Crystal & Symmetry & System & Method & Result & experiment \\
\hline
Ba2GdInSe5 & No. 36 & on the r2SCAN+rVV10 structure & HISS & calculated smallest valence-to-conduction band separation at the same k-point 2.36 eV & band gap 2.24 eV (diffuse reflectance) \\
tetragonal BaWO4 & - & - & PBE+U & mean atomic volume 17.4 Å^3/atom & - \\
V2AlC MAX phase & P63/mmc & - & PBEsol, Reuss's bound at 300 K, on the crystal relaxed again in that & bulk modulus B0 177 GPa & bulk modulus 152 GPa (polycrystal, ultrasonic speeds of sound) \\
orthorhombic SiS2 & - & - & r2SCAN0 & E_f -0.81 eV atom⁻¹ & formation enthalpy -250 kJ/mol (298 K, thermochemical tables) \\
Cs2Ag2TiS4 & No. 132 & on the r2SCAN+rVV10 structure & an optimally tuned hybrid with spin-orbit coupling & calculated Eg 2.96 eV & band gap 2.44 eV (optical absorption) \\
marcasite-type CrSb2 & - & - & hybrid DFT (HSE06) & cell length a 6.194 Å; cell length b 7.001 Å; c 3.257 Å & a = 6.034, b = 6.866, c = 3.266 Å (polycrystal, X-ray diffraction, on the paper's own axes) \\
B1 MgS & - & - & r2SCAN-L & frequency of the q = 0 transverse optical mode 241 cm-1 & zone-centre TO phonon 251 cm⁻¹ (NaCl type) \\
CdI2-type MgI2 & - & - & hybrid DFT (HSE06) & E_f -1.21 eV atom⁻¹ & formation enthalpy -364.1 kJ/mol (quoted from a thermochemical compilation) \\